DFT results

Q: What does r2SCAN+D3(BJ) give for HfTiSe₂Te₂ (space group P3m1)?
A: The formation energy from the elements is -1.16 eV atom⁻¹.

Task: estimate the PBEsol result for InGa2Al2Sb5 (space group Imm2).
Answer: formation energy from the elements -0.10 eV atom⁻¹

Q: What does MS2 give for InSeBr (space group Pnma) (remark: doubtful: it includes the strain energy of another functional's geometry)?
A: The formation energy from the elements is -0.66 eV atom⁻¹.

Task: estimate the MACE-MPA-0 (machine-learned potential) result for FePtPd₆ (space group P4/mmm).
Answer: formation energy from the elements -0.08 eV atom⁻¹

Q: What does PBE give for a two-dimensional (2D) nanosheet of WSSe?
A: The formation energy from the elements is -0.44 eV atom⁻¹.

Task: estimate the LAK result for CdHgZn₂S₄ (space group Cm) (remark: doubtful: it includes the strain energy of another functional's geometry).
Answer: formation energy from the elements -0.76 eV atom⁻¹

Task: estimate the SCAN result for TiCd (space group P4/nmm) (remark: doubtful: it includes the strain energy of another functional's geometry).
Answer: formation energy from the elements -0.11 eV atom⁻¹

Task: estimate the LDA result for ScTaO₄ (space group Cmc2₁) (remark: doubtful: it includes the strain energy of another functional's geometry).
Answer: formation energy from the elements -3.40 eV atom⁻¹

Task: estimate the rev-vdW-DF2 result for GaGe₂InTe₅ (space group P3m1).
Answer: formation energy from the elements -0.15 eV atom⁻¹

Task: estimate the PBEsol result for MgAg2 (space group Fd-3m).
Answer: formation energy from the elements -0.10 eV atom⁻¹

Q: What does LAK give for cubic LaMnO₃ (remark: doubtful: it includes the strain energy of another functional's geometry)?
A: The formation energy from the elements is -3.02 eV atom⁻¹.
When LaMnO3 (Pnma) is measured, the formation enthalpy is -1425 kJ/mol (298.15 K, experimental standard enthalpy).

Q: What does rVV10 give for GeIn₃SbS₇ (space group P3m1)?
A: The formation energy from the elements is -0.55 eV atom⁻¹.

Q: What does PBE give for ZrCo₂P₁₂ (space group C2/c)?
A: The formation energy from the elements is -0.44 eV atom⁻¹.

Task: estimate the LDA result for Hf3ZrO8 (space group Cmmm) (remark: doubtful: it includes the strain energy of another functional's geometry).
Answer: formation energy from the elements -3.84 eV atom⁻¹

Task: estimate the vdW-DF-cx result for zinc-blende SiSn.
Answer: formation energy from the elements 0.16 eV atom⁻¹

Q: What does r2SCAN give for cubic PbZrO₃ (space group Pm3̄m)?
A: The formation energy from the elements is -2.66 eV atom⁻¹.